trigonal SrFeCr2O8 (P-3m1), -2% uniaxial strain along [11-20] by HSE12s → theoretical electronic band gap 0.00 eV
cubic CaCu4Sb12 (Im-3) by PET-OMat-S (machine-learned potential) → longitudinal wave velocity of the polycrystalline aggregate 3.421 km s⁻¹, transverse wave speed cT in a polycrystalline solid 1.476 km s⁻¹, ΘD (elastic) 168.6 K
monoclinic CoIrNi2Cu2 (C2/m), on the lattice of CoIrPt2Cu2 by LDA → total magnetic moment per atom 0.52 Bohr magnetons per atom
cubic Ni2CuSn (Fm-3m), -1% biaxial strain in the (111) plane by HSEsol → atomic volume 12.4 Å³ per atom; vs experiment: unstrained Ni2CuSn (Fm-3m): volume 13.05 Å³/atom (diffraction)
cubic Sc3FeN (Pm-3m) by PBEsol → ΔEf -0.71 eV/atom
trigonal RbCrTeO6 (P312) by PET-OMat-S (machine-learned potential) → lowest Γ-point phonon frequency excluding acoustic modes (imaginary reported as negative) 63.44 cm^-1
rhombohedral GdInS2 (R-3m) by HSE06 → hole effective mass (harmonic mean over directions) 0.278 m_0, largest atomic spin magnetic moment 6.867 μ_B
cubic Hf4GaO8 (F-43m), -1% biaxial strain in the (001) plane by LDA → mean density of states in a window of roughly ±0.4 eV centred on EF 0.223 states/eV per atom
tetragonal Ti7Ni (I4/mmm) by WC → optical reflectivity at a wavelength of 589 nm 57.33 %, real refractive index (589 nm) 2.766, Im(ñ) at 589 nm 3.427, real refractive index (193 nm) 1.185, Im(ñ) at 193 nm 1.997
orthorhombic FeCo4Pd2Pt3 (Pmm2), at 5 GPa by r²SCAN → total magnetic moment per atom 1.30 Bohr magnetons per atom
C5H10N2O6 (P21) by HSE06+D3(BJ) → atomic volume 9.1 Å³ per atom; vs experiment: volume 9.01 Å³/atom (80 K, diffraction)
In2AlN2As (P3m1), -1% biaxial strain in the (0001) plane by r²SCAN → average in-plane stress (σxx + σyy)/2 (tensile > 0) -1.818 GPa